Q: What does the study of adsorption in HSE06 (starting from r²SCAN's structures) give for the (0 1 0) face of monoclinic BeZnSi2As4 [#7]?
A: The CO adsorption energy (HSE06) is -0.33 eV.

Task: estimate the r²SCAN result for cubic K3Li4Ba4Zn4InF24 [#215].
Answer: heat of formation -3.24 eV/atom

Task: estimate the r²SCAN result for hexagonal TiMo2As2S2 [#194].
Answer: cell volume per atom 17.7 A^3/atom

Q: What does HSE06 give for monoclinic La2ScGaO6 [#14]?
A: The theoretical VBM–CBM gap is 5.92 eV.

Task: estimate the r²SCAN+rVV10 result for the (1 1 1) face of tetragonal Cs2AgYBr4Cl2 [#139].
Answer: specific surface energy 0.31 J/m²

Task: estimate the r²SCAN result for hexagonal LiF (lithium fluoride) [#194].
Answer: cell volume per atom 8.0 A^3/atom
In the lab, LiF (Fm-3m) shows a volume of 8.17 Å³/atom (diffraction).

Q: What does HSE06 give for rhombohedral MgSn(BO3)2 [#148]?
A: The theoretical VBM–CBM gap is 5.90 eV.

Q: What does r²SCAN give for the (112) surface of PaTaC2 [Pnma]?
A: The specific surface energy is 2.45 J/m².

Task: estimate the r²SCAN result for hexagonal KPt3In [#194].
Answer: cell volume per atom 29.4 A^3/atom

Task: estimate the r²SCAN result for rhombohedral Al2SeS [#160].
Answer: cell volume per atom 24.4 A^3/atom

Q: What does r²SCAN give for tetragonal Lu2OCl4 [#86]?
A: The density ρ is 5.39 g/cc, the energy relative to competing phases is 123 meV atom⁻¹ and the crystal binding energy relative to isolated atoms is 5.18 eV/atom.

Q: What does r²SCAN give for monoclinic Ta2NbO7F [#8]?
A: The heat of formation is -3.04 eV/atom.